First-principles data

According to DFT (PBEsol), RuIr3B (P3m1) has an atomic volume of 12.4 Å^3/atom.
At the r2SCAN meta-GGA level, YGa2 (P6/mmm) shows an atomic volume of 20.8 Å^3/atom. In the lab, it shows a volume of 21.05 Å³/atom (diffraction).
According to optB86b-vdW, boron nitride (BN) (P-6m2) has an atomic volume of 9.6 Å^3/atom. When BN (F-43m) is measured, the volume is 5.91 Å³/atom (diffraction).
According to r2SCAN meta-GGA, LiSrIn4 (Cmcm) has an atomic volume of 25.5 Å^3/atom.
According to r2SCAN meta-GGA, sodium metaborate (NaBO2) (R-3c) has an atomic volume of 10.7 Å^3/atom. Experiment gives it a volume of 11.08 Å³/atom (diffraction).
At the r2SCAN meta-GGA level, KAu2 (Fd-3m) shows an atomic volume of 22.4 Å^3/atom. As measured, KAu2 (P63/mmc) has a volume of 22.34 Å³/atom (diffraction).
According to r2SCAN meta-GGA, AgScSe2 (R3m) has an atomic volume of 23.8 Å^3/atom.
According to r2SCAN meta-GGA, Li2AgB (P3m1) has an atomic volume of 14.0 Å^3/atom.
According to r²SCAN+D4, NbTe4I (C2/m) has an atomic volume of 34.6 Å^3/atom.
According to r²SCAN+rVV10, Mg3WO6 (R3) has an atomic volume of 10.4 Å^3/atom.
At the HSE06 hybrid DFT level, RbCuZrTe3 (Cmc21) shows an atomic volume of 31.7 Å^3/atom.
At the r2SCAN meta-GGA level, LiCdBS3 (Cc) shows an atomic volume of 20.0 Å^3/atom.
At the r2SCAN meta-GGA level, Hf2TaN4 (C2/m) shows an atomic volume of 12.4 Å^3/atom.
At the r²SCAN+rVV10 level, thorium dichloride (ThCl2) (R-3m) shows an atomic volume of 25.9 Å^3/atom.
According to r2SCAN meta-GGA, Ac2FePdO6 (C2/m) has an atomic volume of 13.0 Å^3/atom.
According to r2SCAN meta-GGA, MgPd2Sn (P4/mmm) has an atomic volume of 17.0 Å^3/atom.